Calculated properties

crystal	symmetry	theory	remark	result	experiment
chalcopyrite BeP<sub>2</sub>Sn(112)	-	r2SCAN+rVV10	may be polar	surface energy 1.15 J m-2	-
BaF<sub>6</sub>Mg<sub>2</sub>	#62	r²SCAN	-	bulk elastic modulus 67 GPa	-
BaNi<sub>10</sub>P<sub>6</sub>	#64	r²SCAN	-	calculated E<sub>g</sub> 0.00 eV	-
O<sub>4</sub>TeZn	#13	HSE06	-	κ<sub>L</sub> along the highest-κ<sub>L</sub> direction (BTE, HSE06, 300 K) 6.02 W/m-K	-
zinc-blende CdSe	#216	Boltzmann equation in r2SCAN+rVV10	-	relative coherence contribution to the lattice thermal conductivity at 300 K (BTE, r2SCAN) 2.07 %; max/min LTC anisotropy at 300 K (DFT-r2SCAN + BTE) 1.00; lowest directional κ<sub>L</sub> at 300 K (r2SCAN, phonon BTE) 7.13 W/m-K; ⟨Γ/ω⟩ (phonon BTE, r2SCAN, 300 K) 2.56 %; r²SCAN+rVV10 κ<sub>l</sub>,avg at T = 300 K 7.13 W/m-K	CdSe (P63mc): thermal conductivity 7.498 W/(m K) (295 K, photopyroelectric diffusivity and effusivity)
Cu<sub>2</sub>NiO<sub>2</sub>	#15	r2SCAN+U	-	density 5.77 g/cm³; energy above the convex hull of competing phases 168 meV/atom	-
As<sub>7</sub>Er<sub>2</sub>Ni<sub>12</sub>	#174	r²SCAN	-	density 9.21 g/cm³; energy above the convex hull of competing phases -12 meV/atom; DOS(E<sub>F</sub>) 0.52 per eV per atom	-
Nb5Sb4	I4/m	r2SCAN, for the best-conducting or the mean polarisation	above a zero of ε1 at 0.39 eV that is too damped to count	lowest plasmon energy (best-conducting or mean polarization) 18.64 eV	-
MoTi<sub>5</sub>Zn<sub>4</sub>	#123	r²SCAN	-	mean atomic volume 15.6 Å3/atom	-
NiCo3O6	P2/m	r²SCAN	-	mean atomic volume 9.0 Å3/atom	-
A-site-ordered spinel Cr<sub>4</sub>InLiS<sub>8</sub>	-	r²SCAN	without LO-TO splitting	highest optical phonon frequency at Γ 387 cm-1	-
BiNd<sub>3</sub>O<sub>6</sub>	#148	HSE06	4f levels left out	calculated E<sub>g</sub> 3.81 eV	-
Ca2Er3Te6	C2/m	phonons alone in r2SCAN, at 300 K	-	r2SCAN electron mean free path at 300 K 11.6 nm	-
Ge<sub>2</sub>Te<sub>3</sub>	#166	HSE06	-	calculated E<sub>g</sub> 0.00 eV	-
AuO<sub>2</sub>Pd	#12	r²SCAN	-	shear modulus 31 GPa; Young's modulus 86 GPa	-
zinc-blende GaP	#216	r2SCANh	-	calculated E<sub>g</sub> 2.32 eV	band gap 2.24 eV (sphalerite, 298 K)
AlGaSb<sub>2</sub>	#160	HSE06+D3	-	mean atomic volume 27.9 Å3/atom	-
CrGaO<sub>3</sub>	#15	r2SCAN+U	-	MFP above which phonons contribute half of κ<sub>L</sub> at 600 K from the Boltzmann transport equation with r²SCAN+U 78.5 nm; r2SCAN+U BTE 4ph share of heat-carrying phonon scattering at T = 600 K 6.1 %	-
CuGa<sub>2</sub>Rh	#67	r²SCAN	-	energy width of the hyperbolic regime 0.00 eV; C* value in CIELAB colour space 1; L* value 78; a* (CIE 1976 L*a*b*) 1; b* (yellowness/blueness) 0.0; lowest principal plasma energy 2.11 eV	-
ZnAlPSe	Pmm2	r²SCAN	-	density 3.90 g/cm³; energy above the convex hull of competing phases 41 meV/atom; cohesion energy 3.50 eV atom⁻¹	-
B<sub>4</sub>YZr	#191	r²SCAN	-	formation energy per atom -0.86 eV atom⁻¹	-
Cu<sub>2</sub>MnTe<sub>3</sub>	#44	r²SCAN	-	mean atomic volume 26.6 Å3/atom	-
Au<sub>2</sub>GeMnS<sub>4</sub>(100)	#82	r²SCAN	-	ionization potential 6.40 eV	-
Ag<sub>2</sub>HgS<sub>2</sub>Se<sub>2</sub>Sn	#5	r2SCAN+rVV10	-	calculated E<sub>g</sub> 0.22 eV	-